r2SCAN+rVV10 gives MnPS$_{3}$ in C2/m (+2.25% [010] uniaxial strain, lateral dimensions fixed) a maximum site-projected spin moment of 4.391 μB, a strain-induced change in total energy of 3.306 meV/atom and a uniaxial stress (tension positive) of 2.312 GPa. As measured, unstrained MnPS3 (monoclinic layered, antiferromagnetic, C2/m) has an ordered moment of 4.43 μB (for Mn, neutron powder diffraction).
EAM (force field) predicts that Co$_{6}$PtNi in P$\bar{6}$m2 has a C$_{44}$ of 66.74 GPa, a Poisson's ratio (Voigt–Reuss–Hill average) of 0.349, a polycrystalline longitudinal elastic wave velocity v$_{l}$ of 5.059 km s⁻¹, a transverse sound velocity v$_{t}$ of the polycrystalline aggregate of 2.433 km s⁻¹ and a Debye characteristic temperature from elastic data of 362.3 K.
rev-vdW-DF2 gives HgSnS2 in R3m (remark: doubtful) a directionally averaged hole effective mass (harmonic mean) of 0.732 m₀.
r2SCAN+rVV10 gives a freestanding sheet of VOBr (under an in-plane biaxial strain of +1.5%) a maximum site-projected spin moment of 1.886 μB.